[HSE06] 2H-WSSe, two-dimensional (2D) nanosheet, 3 layers: calculated bandgap energy = 0.9 eV [experiment: WSSe (P3m1): optical gap = 1.89 eV (film, 1 layer, 4 K, reflectance contrast and photoluminescence)]
[PBEsol] Cu4Al (R-3m), (10-11) surface, 4.5 Å film: calculated bandgap energy = 0.0 eV
[WC] Bi2Sb2SeS3Te2, two-dimensional (2D) nanosheet: electron affinity = 4.9 eV
[LDA] (010)-oriented KYAl8 surface (C2/m), 8.6 Å film: surface energy = 0.9 J/m^2
[PBE] ordered NiGe0.5Si0.5 (Pmm2): DOS within ~0.2 eV of E_F = 0.305 states/eV per atom, average v_F = 5.863 10⁵ m/s
[LDA] BeZn2S3 (P3m1), neutral beryllium self-interstitial (Be_{i}), 24-atom cell, from the pure elements: defect formation enthalpy ΔH_f = 3.4 eV
[GFN1-xTB (tight binding)] Si4CGe3 (P1): DOS within ~0.4 eV of E_F = 0.101 states/eV per atom
[PBE] Hf3Zr3N4O6 (Cm), neutral vacant zirconium site (VZr) (site 3 of 3), 32-atom cell, from the pure elements: defect formation enthalpy ΔH_f = 12.7 eV
[PBE+D3(BJ)] Sb2Se2Te (R3m), two-dimensional (2D) nanosheet, 3 layers: average nearest-neighbor distance = 2.911 Å, thickness excluding van der Waals radii = 26.10 Å, avg. interlayer spacing = 9.571 Å
[LAK] NbMoN2 (P-3m1): DOS within ~0.4 eV of E_F = 0.421 states/eV per atom
[PBE] ordered Cd0.25Zn0.75O (P3m1), under +0.75% of biaxial strain in the (0001) plane: calculated maximum gap around the Fermi energy = 0.206 eV, calculated HOMO-LUMO gap = 0.206 eV [experiment: Cd0.25Zn0.75O (alloy, P63mc): band gap = 2.46 eV (film, near-band-edge luminescence)]
[PET-OMat-S+D3(BJ) (machine-learned potential)] HfZrSn4S8Se4 (Cm): heat of formation = -0.8 eV/atom